First-principles data

Formula & Symmetry & Case & Method & Remark & Result & experiment \\
\hline
NbW$_3$Si$_8$ & Cmmm & uniaxial strain ∥ [010]: +2%, transverse dimensions constant & LDA & - & D(E) averaged from about 0.4 eV below to about 0.4 eV above E$_F$ 0.244 states/eV per atom & - \\
ordered InGa$_{0.5}$Al$_{0.5}$O$_3$ & Cm & under biaxial strain of -3.6% in the (100) plane, other dimensions fixed & PBEsol & doubtful & directional harmonic mean hole mass ⟨1/m$_h$*⟩⁻¹ 1.590 m0 & - \\
CaCu5 & P6/mmm & +0.5% biaxial strain in the (0001) plane & PET-OMAD-S (machine-learned potential) & - & strain energy E$_s$ 0.336 meV atom⁻¹; average in-plane stress (tensile positive) 0.750 GPa & - \\
KOs$_2$S$_6$ & Fd$\bar{3}$m & under an applied pressure of 8 GPa & PBE & - & D(E) averaged from about 0.4 eV below to about 0.4 eV above E$_F$ 0.777 states/eV per atom & - \\
CdHgSbF & P$\bar{6}$m2 & cell parameters taken from CdHgAsF & PBE+D3(BJ) & - & theoretical electronic band gap 0.00 eV & - \\
Mg10TlGa & C2 & -3% biaxial strain in the (001) plane & LAK & - & V/N 21.3 A^3/atom & - \\
Cd2Zn2Se3Te & Pmm2 & +3.6% shear strain between [001] and [010] & PBE & - & strain energy E$_s$ 2.857 meV atom⁻¹; stress in shear 0.912 GPa & - \\
Co$_3$CdN & Pm$\bar{3}$m & - & PBEsol & - & formation enthalpy -0.04 eV per atom & - \\
Pt$_2$Ge & P6$_3$/mmc & under an applied pressure of 4.5 GPa & r²SCAN & - & lattice parameter a 4.172 Å; unit-cell edge length c 6.092 Å; density ρ 16.74 g/cm³; average nearest-neighbour interatomic distance 2.556 Å; mean distance between the Pt site and its first-shell neighbors 2.828 Å & - \\
Ga3PAs2 & Cmc21 & - & r²SCAN & - & average electron effective mass 0.16 m0 & - \\
MnZrO$_3$ & R$\bar{3}$ & - & PBE+U & - & net spin moment 0.00 μB per atom & - \\
ThRh$_2$ & Fd$\bar{3}$m & - & PBEsol & - & V/N 17.9 A^3/atom & ThRh2 (P63/mmc): volume = 18.09 Å³/atom (diffraction) \\
SbHF$_2$ & P4/mmm & - & LDA & - & formation enthalpy -1.42 eV per atom & - \\
MoReTe4 & - & sheet & r²SCAN & - & vacuum work function 4.54 eV & - \\
ScMnO$_3$ & R$\bar{3}$c & - & RPBE & - & D(E) averaged from about 0.2 eV below to about 0.2 eV above E$_F$ 0.115 states/eV per atom; spin polarisation of the electronic states near the Fermi level 99.97 %; max. atomic spin moment m$_s$ 3.676 μ_B & ScMnO3 (hexagonal YMnO3 type, P63cm): ordered moment = 4 μB (for Mn, approximate, neutron diffraction) \\
ordered Mg$_{0.5}$Zn$_{0.5}$O & R$\bar{3}$m & under biaxial strain of +2.4% in the (0001) plane, other dimensions fixed & optB88-vdW & - & strain energy E$_s$ 13.95 meV atom⁻¹; average in-plane stress (tensile positive) 8.909 GPa & - \\